Computed values

compound & symmetry & system & theory & remark & calculated band gap [eV] & experimental value \\
\hline
neon & #194 & at a pressure of 1.5 GPa & HSE06+D3 & - & 15.1 & Ne (solid, Fm-3m) at ambient pressure: band gap = 21.4 eV (between occupied and unoccupied single-particle bands) \\
PdPt2Fe8Mn & #38 & - & HSE06 hybrid DFT & not the ground state & 0.0 & - \\
1:2 ordered perovskite barium magnesium tantalate & - & at a pressure of 9 GPa & DFT (PBEsol) & - & 3.4 & - \\
cubic perovskite rubidium calcium hydride & - & +2.4% (001) biaxial strain & r2SCAN meta-GGA & - & 3.8 & - \\
Ge3Pb4C3 & #160 & - & MS2 & - & 0.0 & - \\
Al6Ba4O12Te & #217 & - & DFT (PBEsol) & - & 2.7 & - \\
stannous oxide & #87 & -1.2% (100) biaxial strain & HSE06 hybrid DFT & - & 1.4 & unstrained SnO (P4/nmm): band gap = 0.7 eV (indirect, approximate) \\
C20H12Br2N4O4 & #9 & - & DSH & - & 3.6 & - \\
AuCu5Co4Hf6 & #38 & at a pressure of 4 GPa & r2SCAN meta-GGA & - & 0.0 & - \\
C4H10N4O2 & #14 & - & rVV10 & - & 4.1 & - \\
VHfS3Te & #156 & -3% (0001) biaxial strain & r2SCAN+rVV10 & - & 0.0 & - \\
KGaGeO4 & I-4 & I-4 order with 100% unlike pairs & vdW-DF2 & - & 3.4 & - \\
B2NSb & P3m1 & - & optB88-vdW & - & 0.0 & - \\
CoIn2 & Fddd & at 2.5 GPa & HSE06 hybrid DFT & - & 0.0 & - \\
PtMoHfS6 & #156 & - & HSEsol & - & 0.0 & - \\
NiCoSi & #194 & - & revTPSS & - & 0.0 & - \\
Ba5N2SeS & #8 & at the lattice parameters of Sr5N2SeS & DFT (PBEsol) & - & 0.5 & - \\
TaBiPb2O6 & #25 & - & GW (G₀W₀@r2SCAN) & - & 1.7 & - \\
Ga5N4P & #119 & - & rSCAN & - & 0.0 & - \\
SiSn & I-4 & +1.6% biaxial strain in the (001) plane & M05-2X & - & 2.5 & - \\
antimony(III) telluride & #109 & at the lattice parameters of In2Te3 & r2SCAN meta-GGA & - & 0.3 & unstrained Sb2Te3 (layered quintuple-layer structure, R-3m): band gap = 0.2 eV (scanning tunneling spectroscopy) \\
PbSbSe2I & #12 & - & r2SCAN meta-GGA & - & 1.0 & - \\
CuAlSSe & I212121 & +2% biaxial strain in the (010) plane & HSE06 hybrid DFT & - & 2.6 & - \\
ordered Hf0.5Zr0.5C & #156 & - & DFT (PBEsol) & - & 0.0 & - \\